Calculated properties

Formula & Space group & System & observed & Functional & Theoretical smallest direct gap [eV] \\
\hline
trigonal Al3AsP2 & P3m1 & +0.75% uniaxial strain along [0001] & - & GW (G0W0@PBE) & 3.148 \\
trigonal ordered Hg0.25Mg0.75S0.75Se0.25 & P3m1 & - & - & PBEsol & 1.177 \\
rhombohedral GaO3Sc & R-3 & on the lattice of GaAlO3 & - & HSEsol & 6.838 \\
orthorhombic ordered Hf0.25Zr0.75O2 & Immm & - & - & PBE & 3.610 \\
tetragonal CaI2O2Zr & P4mm & at 0.5 GPa & - & PBE+D3(BJ) & 2.311 \\
monoclinic ordered Ge0.5Si0.5O2 & Cc & -0.8% biaxial strain in the (001) plane & - & PBE0@PBE & 6.848 \\
monoclinic ordered Hf0.25Zr0.25Ti0.5O2 & Pm & - & - & PBE & 2.931 \\
tetragonal ordered Ba0.5Sr0.5HfO3 & I-42m & +2% biaxial strain in the (110) plane, other dimensions held & - & PBEsol0 & 5.828 \\
trigonal ordered ZnS0.5Te0.5 & P3m1 & - & - & WC & 0.209 \\
tetragonal O2Ti & P4_2/nmc & on the lattice of HfO2 & unstrained O2Ti (anatase, I41/amd): smallest direct gap 3.98 eV (experiment quoted from earlier work) & GW (G0W0@PBE) & 3.190 \\
orthorhombic GeO4Ti & Cmmm & - & - & PBEsol0 & 3.452 \\
Sc2AlN3 & C2/m & - & - & PBE & 0.879 \\
trigonal Al3As2Sb & P3m1 & - & - & PBE & 0.576 \\
hexagonal CSi & P6_3/mmc & - & CSi (3C, F-43m): smallest direct gap 6.0 eV (298 K) & PBE+D3(BJ) & 1.575 \\
rhombohedral AsFe2IZr2 & R3m & +2.4% shear strain between [1-100] and [0001] & - & PBE+U & 0.681 \\
monoclinic InPb2Te5Y & P2_1 & - & - & HSE06@PBE & 1.711 \\
PbS2Se2Sn3 & - & 2D slab & - & HSE06 & 1.742 \\
GeSc2Te4 & R-3m & - & - & B3LYP & 1.948 \\
orthorhombic AuLa4LiO8 & Cmmm & - & - & r2SCAN0 & 3.903 \\
rhombohedral ordered In0.25Al0.75Sb & R3m & - & - & HSEsol & 1.524 \\
6H-SZn & - & - & band gap 3.84 eV (6H) & LDA & 2.328 \\
orthorhombic Se2Si & Ibam & +0.75% biaxial strain in the (100) plane & - & HSE06@PBE & 2.749 \\
Zn2As2O7 & C2/m & - & - & PBE0 & 4.930 \\
trigonal ordered AlP0.5As0.5 & P3m1 & - & - & PBE & 1.935 \\